First-principles data

| Compound | Symmetry | System | Method | Remark | Result | experimental value |
|---|---|---|---|---|---|---|
| Ni2 Pt7 | P-31m | 7.5 GPa | r2SCAN | - | volume 14 Å3/atom | - |
| Ge1 Hf1 O8 Sn2 | P2/m | - | MACE-MPA-0 (machine-learned potential) | - | shear modulus (VRH average) 95.57 GPa; E_VRH 245.0 GPa; νH 0.282; longitudinal wave velocity of the polycrystalline aggregate 6.625 km s⁻¹; S-wave velocity of the polycrystalline material 3.651 km s⁻¹; Debye temperature from elastic wave velocities 530.6 K | - |
| Ag2 Al1 B1 Se4 | I-4 | - | LDA | - | ΔHf -0.3 eV/atom | - |
| double perovskite Ba2ScNbO6 | Fm-3m | - | r2SCAN | - | lowest optical phonon frequency at Γ (imaginary shown as negative) 109.5 cm-1; average lattice thermal conductivity at 300 K 7.121 W/(m·K); orientation-averaged phonon thermal conductivity at 300 K for isotopically pure material 7.140 W/(m·K) | - |
| O4 Pt1 Ru1 | Cmmm | (001)-plane biaxial strain: +2.4% | HISS | doubtful: the run may have ended in a false, metastable or unconverged electronic or spin state | calculated band gap Eg 0.6 eV | - |
| Heusler MnFe2Si | - | +1.5% [001] uniaxial strain | HSE06 | - | magnetic moment per atom 2.2 Bohr magnetons per atom | unstrained MnFe2Si (Fm-3m): saturation moment per atom = 0.55 μB (polycrystal, 3 K, vibrating sample magnetometry) |
| YLiO2 | P63/mmc | - | LDA+U | without LO-TO splitting | highest Γ-point phonon frequency 912 cm-1 | - |
| Na4 P2 Zn1 | R-3m | - | r2SCAN | - | directional harmonic mean hole mass ⟨1/mh*⟩⁻¹ 0.896 m_0; maximum zone-centre phonon frequency ω_max of the modelled cell 427.9 cm-1 | - |
| rock-salt sodium chloride | - | - | LDA | - | volume 20 Å3/atom | volume = 22.43 Å³/atom (diffraction) |
| RbLi2Bi | Fm-3m | - | LDA | - | elastic stiffness coefficient c44 8.84 GPa; νH 0.268; longitudinal wave velocity of the polycrystalline aggregate 2.896 km s⁻¹; S-wave velocity of the polycrystalline material 1.631 km s⁻¹; Debye temperature from elastic wave velocities 184.8 K | - |
| Mg1 S2 Te1 Zn2 | Imm2 | -2.4% [100] uniaxial strain | DD-r2SCANH | - | calculated band gap Eg 2.3 eV | - |
| Al1 Ir1 Mn1 Ta1 | F-43m | +1.5% [111] uniaxial strain | PBEsol | - | lowest optical phonon frequency at Γ (imaginary shown as negative) 165.5 cm-1 | - |